Calculated properties

We ran r²SCAN on PdTe2 (P-3m1) and found that its volume is 25.1 Å³ per atom. Measurements on it find a volume of 23.90 Å³/atom (113 K, diffraction).

When FeGa3 (P42/mnm) is calculated with r2SCAN0, the volume is 15.1 Å³ per atom. Measurements on FeGa3 (P42/mnm) find a volume of 16.12 Å³/atom (diffraction).

We ran revPBE+D3 on Bi2I4O13 (P212121) and found that its volume is 16.0 Å³ per atom. Experimentally, it has a volume of 15.62 Å³/atom (163 K, diffraction).

We ran PBE0 on CeVO4 (I41/amd) and found that its volume is 14.8 Å³ per atom. Experimentally, it has a volume of 14.83 Å³/atom (diffraction).

We ran MS2 on hexagonal close-packed Tc and found that its volume is 14.1 Å³ per atom. Measurements on Tc (P63/mmc) find a volume of 14.30 Å³/atom (diffraction).

When NaI (Fm-3m) is calculated with r2SCAN+rVV10, at 300 K with vibrations, the volume is 33.9 Å³ per atom. In the lab, it shows a volume of 33.90 Å³/atom (diffraction).

When Rb2AgVS4 (Fddd) is calculated with revTPSS, the volume is 28.9 Å³ per atom. Measurements on it find a volume of 28.16 Å³/atom (diffraction).

When fcc Ca is calculated with r2SCANh, the volume is 43.6 Å³ per atom. Experimentally, Ca (Fm-3m) has a volume of 43.34 Å³/atom (diffraction).

We ran r2SCAN+D4 on orthorhombic OsB2 (Pmmn) and found that its volume is 9.1 Å³ per atom. In the lab, it shows a volume of 9.18 Å³/atom (diffraction).

We ran PBE0 on wurtz-kesterite Li2ZnSnSe4 and found that its volume is 24.9 Å³ per atom. Experiment gives it a volume of 24.45 Å³/atom (296 K, diffraction).

We ran rev-vdW-DF2 on Tl3VS4 (I-43m) and found that its volume is 26.8 Å³ per atom. Experiment gives it a volume of 26.41 Å³/atom (diffraction).

When L12 Pd3Sn (Pm-3m) is calculated with RPBE, the volume is 16.9 Å³ per atom. Measurements on Pd3Sn (Pm-3m) find a volume of 15.61 Å³/atom (diffraction).